Formula, Symmetry, System, Functional, Remark, Result, measured
monoclinic Ti3Mo5, #12, -, DFT (PBEsol), -, lowest ω_opt(Γ) (< 0 if imaginary) 151.7 cm-1, -
Hf4C3Sb, P63/mmc, "neutral C vacancy (site 1 of 2), 48-atom cell", DFT (PBEsol), -, density of states N(E) averaged over approximately E_F ± 0.4 eV 0.339 states/eV per atom, -
rhombohedral Y3Se2(11-20) surface, #166, slab thickness = 7.8 Å, optPBE-vdW, -, density of states N(E) averaged over approximately E_F ± 0.2 eV 0.974 states/eV per atom, -
SrY2F8, P4/mmm, "neutral Y interstitial, 33-atom cell", HSE06 hybrid DFT, -, calculated width of the largest electronic gap close to E_F 7.551 eV; calculated energy gap between occupied and unoccupied states 0.000 eV; total spin moment m_s of the cell 1 Bohr magnetons; maximum site-projected spin moment 0.257 Bohr magnetons, -
tetragonal SrCaAg, #107, -, PET-OMat-S (machine-learned potential), -, E_f -0.20 eV atom⁻¹, -
SrRuRhP2, I-4m2, -, HSE06 hybrid DFT, -, calculated band-gap energy 0.00 eV, -
kotulskite (palladium monotelluride), -, "iodine replacing tellurium (ITe), substituted fraction x = 1/16", MGGAC, -, density of states N(E) averaged over approximately E_F ± 0.4 eV 0.530 states/eV per atom, -
tetragonal ZrRu2SiGe, #107, -, HSE06 hybrid DFT, -, atomic volume 15.9 Å^3/atom, -
Sc3RuGa2Al2Zn, Amm2, -, r2SCAN meta-GGA, -, shear sound speed (polycrystalline) 3.269 km/s; θ_D from the mean sound velocity 417.3 K, -
trigonal ordered PtS0.2Se0.8Te, #156, "neutral selenium vacancy defect (VSe) (site 2 of 4), supercell size: 45 atoms", rVV10, -, density of states N(E) averaged over approximately E_F ± 0.4 eV 0.402 states/eV per atom, -
NaCuC2, P4/mmm, "(110) surface, 15.8 Å film", DFT (PBEsol), -, electron affinity (EA) 4.14 eV, -
hexagonal Mg3RuPd2Sn3, #189, -, DFT (PBEsol), -, density of states N(E) averaged over approximately E_F ± 0.4 eV 0.424 states/eV per atom, -
monoclinic La3YLu4O12, #6, -, DFT (PBEsol), -, calculated band-gap energy 4.27 eV, -
rhombohedral AcFBrI, #160, -, r²SCAN+D3(BJ), doubtful, directionally averaged hole effective mass (harmonic mean) 0.994 m_e, -
Nb4N5, I4/m, "(100) surface, 6.8 Å film", r2SCAN meta-GGA, -, E_vac − E_F 2.90 eV, -
rhombohedral PdAl4Si(11-20) surface, #166, slab thickness = 8.5 Å, HSE06 hybrid DFT, -, calculated band-gap energy 0.00 eV, -
orthorhombic ordered AgSn0.5Ge0.5Te2, #42, "neutral tin vacancy defect (VSn), supercell size: 32 atoms", DFT (PBEsol), -, density of states N(E) averaged over approximately E_F ± 0.4 eV 0.388 states/eV per atom, -
tetragonal KGaPo2(100) surface, #140, slab thickness = 8.7 Å, HSE12, doubtful: it includes the strain energy of another functional's geometry, surface energy per unit area 0.16 J/m^2, -
VPd2Cu, -, "slab model of the (110) surface, thickness t ≈ 8 Å", HSE06 hybrid DFT, -, density of states N(E) averaged over approximately E_F ± 0.2 eV 0.470 states/eV per atom, -
monoclinic Ba2Nb2O7(110) surface, #12, slab thickness = 12.4 Å, DFT (PBEsol), -, ionization energy 6.17 eV, -
tetragonal LaRuNiGa2, #129, "neutral ruthenium-on-gallium antisite (RuGa) (5-fold site), supercell size: 30 atoms", r2SCAN meta-GGA, -, density of states N(E) averaged over approximately E_F ± 0.4 eV 0.693 states/eV per atom, -
cubic TiRuCoGe, #216, "neutral cobalt vacancy defect (VCo), 32-atom cell, μ_i = μ_i(pure element)", DFT (PBEsol), -, formation energy 0.21 eV, -
monoclinic ordered Hf2.5Zr1.5PtCu, #8, -, r2SCAN meta-GGA, -, E_f -0.48 eV atom⁻¹, -
BaSrTaNbO6, F-43m, -, r²SCAN+rVV10, -, reflectance at 589 nm 27.28 %; refractive index n (λ = 589 nm) 0.481; extinction coefficient κ (λ = 589 nm) 0.673; refractive index n (λ = 193 nm) 2.534; extinction coefficient κ (λ = 193 nm) 0.997, -
orthorhombic digallium pentatelluride, #36, -, HSE06+D3, -, atomic volume 32.7 Å^3/atom, -
hexagonal UAu2, #191, -, PBEsol+SOC, not the ground state, density of states N(E) averaged over approximately E_F ± 0.2 eV 1.809 states/eV per atom; maximum site-projected spin moment 1.910 Bohr magnetons; magnitude of the largest atomic orbital magnetic moment 1.319 Bohr magnetons, "ordered moment = 1 μB (for U, 2 K, magnetometry and neutron diffraction)"
rhombohedral ordered In0.5Ga0.5F3(11-20) surface, #148, slab thickness = 12.9 Å, HSE06 hybrid DFT, -, calculated band-gap energy 5.43 eV, -
cubic LaYAg2(110) surface, #225, slab thickness = 7.8 Å, HSE06 hybrid DFT, doubtful, density of states N(E) averaged over approximately E_F ± 0.2 eV 0.840 states/eV per atom, -
monoclinic ordered Si0.5Ge0.3125Sn0.1875, #8, -, r2SCAN meta-GGA, -, density of states N(E) averaged over approximately E_F ± 0.4 eV 0.084 states/eV per atom, -
YSi, P21/m, -, HISS, -, calculated band-gap energy 0.00 eV, "YSi (Cmcm): band gap = 0 eV (metallic, no gap)"
tetragonal CoPd2Al3, #123, -, r2SCAN meta-GGA, -, density of states N(E) averaged over approximately E_F ± 0.2 eV 0.343 states/eV per atom; spin polarisation near the Fermi level 7.30 %; maximum site-projected spin moment 0.711 Bohr magnetons, -
trigonal ThCu2P2(11-20) surface, #164, slab thickness = 4.0 Å, DFT (PBEsol), -, surface energy per unit area 1.12 J/m^2, -